compound; symmetry; experiment; theory; Reuss bulk modulus at 300 K by r2SCAN [GPa]
D022 NbAl₃; -; -; r²SCAN, Reuss's bound at 300 K; 131.7
anti-NiAs-type NbN; -; NbN (hexagonal epsilon-NbN, P63/mmc): bulk modulus = 360 GPa (powder, synchrotron XRD in diamond-anvil cell); r²SCAN, Reuss's bound at 300 K; 323.2
trigonal potassium lutetium gold oxide KLu₂AuO₄; #164; -; r²SCAN+rVV10, Reuss's bound at 300 K; 107
monoclinic Ba(OH)₂·H₂O; #8; -; r²SCAN+rVV10, Reuss's bound at 300 K; 41.7
TlUO3; Pm-3m; -; r²SCAN, Reuss's bound at 300 K; 144
Sr2NiSiO5; P4/mmm; -; r²SCAN, Reuss's bound at 300 K; 168.4
wolframite InTaO₄; -; bulk modulus = 179 GPa (powder, X-ray diffraction under pressure); r²SCAN, Reuss's bound at 300 K; 185.4
rhombohedral copper magnesium scandium sulfide CuMgScS₃; #160; -; r²SCAN+rVV10, Reuss's bound at 300 K; 81